CdHg4ZnSe6 (Cm)
functional: RPBE
theoretical E_gap: 0.00 eV

NaCl-type tin(II) sulfide, keeping the SnSe lattice
functional: r²SCAN
theoretical E_gap: 0.00 eV
measured: unstrained SnS (Pnma): band gap = 1.06 eV (single crystal, XPS and inverse photoemission)

GeSiN2O (Cc)
functional: r2SCAN+rVV10
theoretical E_gap: 4.42 eV

BaTiSi3O9 (P-6c2), (10-10) plane strained biaxially by -1%
functional: r²SCAN
theoretical E_gap: 3.74 eV

Hf3SnO8 (I-42m)
functional: HSE06@PBE
theoretical E_gap: 5.24 eV

NbSnS4, free-standing 2D crystal, uniaxial strain εyy = +1.5%, y in-plane and ⊥ shortest lattice vector
functional: r²SCAN
theoretical E_gap: 0.00 eV

Be2Ru (P63/mmc)
functional: PBEsol
theoretical E_gap: 0.00 eV
measured: Be2Ru (phase not stated): band gap = 0 eV (a metal, no gap)

YScIn2N4 (Pmm2), +1.6% uniaxial strain along [100]
functional: mBJ
theoretical E_gap: 2.15 eV